DFT results

Experiment gives MgTa2O6 (P42/mnm) an optical gap of 4.28 eV (at an unstated temperature, from the absorption edge in transmission, on a single crystal). With LDA, we obtain for the (100) surface plane of MgTa₂O₆ [P4₂/mnm, tetragonal] (7.1 Å thick film) a calculated energy gap of 3.10 eV. With HSE06, we obtain for Al₃In₂P₃Sb₂ [Cm, monoclinic] a calculated energy gap of 1.75 eV. Calculations on BiBr3 [C2/m] with HSE06@PBE yield a calculated energy gap of 3.42 eV. As measured, MoSSe (P3m1) has a band gap of 1.96 eV (film, 1 layer, 13 K, scanning tunnelling spectroscopy). Calculations on an ultrathin sheet of MoSSe [P-3m1, trigonal] (layer number N = 1) with r2SCAN+rVV10 yield a calculated energy gap of 1.78 eV.